DFT results

Calculations on a neutral O-site vacancy in tetragonal Fe$_{2}$LaO$_{7}$Sr$_{2}$ [I4/mmm] (μ_O at the O-rich limit) with r2SCAN+U yield a defect formation energy of 1.54 eV.

With the study of adsorption in HSE06 (starting from r2SCAN+rVV10's structures), we obtain for a (1 1 0)-oriented surface of tetragonal Pb$_{3}$SnTe$_{4}$ [P4/mmm] (remark: at this coverage) a H adsorption energy (HSE06) of 0.96 eV.

Calculations on N substituting for O in monoclinic GeNb$_{2}$O$_{6}$ [C2/c] with the study of a defect (r2SCAN, against HSE06's band edges) yield a defect formation enthalpy at mid-gap E$_{F}$ under the growth conditions most favourable to the defect of 1.97 eV.

Calculations on Magnéli phase O$_{9}$V$_{5}$ with DFT-r2SCAN yield a bulk modulus B$_{0}$ of 213 GPa.

With DFT-r2SCAN, we obtain for C40 Si$_{2}$V a minimum anti-site pair energy of 4.19 eV.

With r2SCAN+U+rVV10, we obtain for tetragonal CdNi$_{2}$O$_{4}$ [I4$_{1}$/amd] a maximum local moment m$_{max}$ of 1.02 Bohr magnetons, a μ_0M_s of 0.31 T and an energetic preference for ferromagnetism over the lowest-lying alternative ordering of 2 meV per magnetic atom.

Calculations on Wadsley–Roth Nb$_{9}$O$_{25}$V with DFT-HSE06 yield a calculated smallest valence-to-conduction band separation at the same k-point of 3.74 eV and a calculated band-gap energy (incl. SOC) of 3.54 eV.

With DFT-r2SCAN, we obtain for La2In3Sn3 [Pmmm] a cell volume per atom of 27.4 Å³/atom.

With DFT-HSE06, we obtain for tetragonal LaNaO$_{8}$Te$_{2}$ [I$\bar{4}$] a calculated E$_{gap}$ of 4.45 eV.

Calculations on α-O$_{3}$W [P4/nmm] with DFT-r2SCAN yield a cell volume per atom of 13.9 Å³/atom. In experiments on it, the volume is 13.83 Å³/atom (diffraction).

With an estimate of Ce³⁺'s light (r2SCAN+U ΔSCF and a learned potential's force constants), we obtain for Sr3La4O9 [Cc] an estimated Ce³⁺ Stokes shift of 0.52 eV and an estimated PL linewidth of each Ce(III) doublet component at T = 300 K of 290 meV.

Calculations on tetragonal Cu$_{2}$S$_{4}$SnZn [I$\bar{4}$] with DFT-HSE06 yield a calculated E$_{gap}$ of 1.43 eV.

With DFT-r2SCAN, we obtain for orthorhombic Gd$_{2}$O$_{4}$Ra [Pnma] a maximum local moment m$_{max}$ of 6.86 Bohr magnetons, a μ_0M_s of 0.00 T and an energetic preference for ferromagnetism over the lowest-lying alternative ordering of -3 meV per magnetic atom.

Calculations on the (001) surface of SrZnO2 [Pnma] with HSE06, as a correction to r2SCAN+rVV10 yield an ionization energy (HSE06) of 6.43 eV and an electron affinity χ calculated with HSE06 of 2.53 eV.

Calculations on Bi2O2(TeO3) [Aem2] with DFT-r2SCAN yield an electron DOS mass of 0.99 m_0, a density of states effective mass of holes m$_{dh}$ of 2.04 m_0, a minimum energy separation to the next conduction band for states near the CBM of 0.80 eV, an electron effective mass in the lightest direction of 0.54 m_0, an electron effective mass in the heaviest direction of 3.45 m_0 and a magnitude of the exchange splitting of the conduction band edge of 0.00 eV.

Calculations on orthorhombic O$_{2}$SnSr [Pmmn] with rev-vdW-DF2 yield an E$_{form}$ of -2.15 eV per atom.

With DFT-PBEsol, we obtain for rhombohedral Al$_{2}$C$_{3}$Ti$_{5}$ [R$\bar{3}$m] (rich: C) a surface energy of the easiest face's energetically favored termination at the upper limit of the C chemical potential of 1.53 J m-2 and a work function Φ for the most stable facet and termination at the C-rich limit of 4.28 eV.

Calculations on orthorhombic IrSiTa [Pnma] with DFT-r2SCAN (remark: −1.39 eV on another face) yield a *OH adsorption energy ΔE from r2SCAN of -1.597 eV.

With r2SCANh, we obtain for Tl3BSe3 [P21/m] an E$_{form}$ of -0.42 eV per atom.

With DFT-r2SCAN, we obtain for tetragonal La$_{3}$Tb [I4/mmm] a density of 6.65 g/cc and an electronic density of states at the Fermi level N(E$_{F}$) of 1.68 per eV per atom.

With DFT-r2SCAN, we obtain for the (201) surface of LaPt2Ge2 [P21/c] an E$_{surf}$ of 1.22 J m-2.

With r2SCAN+rVV10, we obtain for double perovskite GeLa$_{2}$MgO$_{6}$ a cell volume per atom of 11.6 Å³/atom.

With DFT-r2SCAN, we obtain for orthorhombic As$_{2}$K$_{2}$Ni [Cmcm] a cell volume per atom of 26.3 Å³/atom. In the lab, it shows a volume of 26.32 Å³/atom (diffraction).

Calculations on monoclinic Cd$_{2}$Mn$_{3}$O$_{8}$ [C2/m] with DFT-r2SCAN yield an E$_{form}$ of -1.85 eV per atom.

With DFT-r2SCAN, we obtain for orthorhombic Al$_{4}$Ir$_{3}$Mn [Pmmm] a transport spin polarization (negative if minority spins dominate) of -6 %, a min. plasma freq. over all directions of 3.30 eV, a max. eigenvalue of the ω$_{p}$ tensor of 5.13 eV, a ρλ of 16.5 10⁻¹⁶ Ω m², a best-axis ρλ product of 11.3 10⁻¹⁶ Ω m² and a ρλ along the worst axis of 26.7 10⁻¹⁶ Ω m².

With r2SCAN+U, we obtain for a (1 0 1)-oriented surface of monoclinic CaO$_{8}$V$_{3}$ [C2/m] an E$_{surf}$ of 0.46 J m-2.

With DFT-r2SCAN, we obtain for the (213) surface of Ti2AuAl [I4/mmm] a workfunction of 4.00 eV.

Calculations on triclinic MoO$_{4}$Sc [P$\bar{1}$] with DFT-r2SCAN yield a high-frequency dielectric constant ε$_{∞}$ (r2SCAN) of 6.73.

With DFT-r2SCAN, we obtain for AgIn7Nb8F48 [R-3] a net spin moment of 0.00 Bohr magnetons per atom.

With DFT-r2SCAN, we obtain for Tl2GeF6 [Fm-3m] a bulk modulus B$_{0}$ of 24 GPa.

With r2SCAN+rVV10, we obtain for cubic PtTi$_{3}$ [Pm$\bar{3}$n] a density of 8.90 g/cc, an energy relative to competing phases of -116 meV atom⁻¹, a cohesive energy (E$_{coh}$) of 5.91 eV per atom and an electronic density of states at the Fermi level N(E$_{F}$) of 0.71 per eV per atom.

With r2SCAN+rVV10, we obtain for Hg4CdS5 [P3m1] a net spin moment of 0.00 Bohr magnetons per atom.